Calculated properties

B2 W0.5Mo0.5, neutral Mo vacancy defect (Vac_Mo), 32-atom host supercell, Mo-rich regime / r2SCAN meta-GGA (remark: doubtful) / formation energy E_f 3.65 eV
beta-UCdO4(010), slab thickness = 10.6 Å / SOGGA / calculated band-gap energy 2.00 eV
SnZrNb2S8 [P3m1], neutral Nb vacancy defect (Vac_Nb) (site 1 of 2), cell size N_atoms = 48 / HSE06+D3(BJ) / DOS within ~0.4 eV of E_F 0.233 states/eV per atom
W5Mo4(100) [C2/m], slab thickness = 4.7 Å / DFT (PBEsol) / γ_surf 4.05 J m-2
RuCo3Si8 [Fmmm], neutral Si-on-Co antisite (site 2 of 2), 24-atom cell / r2SCAN meta-GGA / mean outward NN displacement Δr around the defect 0.129 Å / max. displacement of host atoms 0.142 Å
TeO3 [R-3c], Lu substituting for Te, 12.5% Lu / r2SCAN meta-GGA / lattice constant a 4.970 Å / lattice parameter c 13.39 Å / average nearest-neighbor distance at the 6-coordinate dopant site 2.132 Å / relative change in volume per atom 3.474 %
VPd14Ga [P4/mmm] / WC / DOS within ~0.4 eV of E_F 1.147 states/eV per atom
IrBi2 [C2/m] / SevenNet-l3i5 (machine-learned potential) / lowest ω_opt(Γ) (< 0 if imaginary) 41.06 cm-1
TaRhCuGa(110) [F-43m], slab thickness = 6.5 Å / HSE06 hybrid DFT / work function Φ 4.61 eV
Mn4Fe2Pd2Co3Ni [I4mm] / DFT (PBEsol) / calculated band-gap energy 0.00 eV
Co4PtNi(11-20) [P6/mmm], slab thickness = 6.0 Å / DFT (PBEsol) / calculated band-gap energy 0.00 eV
Si-III / M06-SX / calculated largest energy gap near the Fermi level 0.293 eV / calculated gap between the highest occupied and lowest unoccupied levels 0.293 eV; vs experiment: band gap 0.03 eV (far-infrared transmission)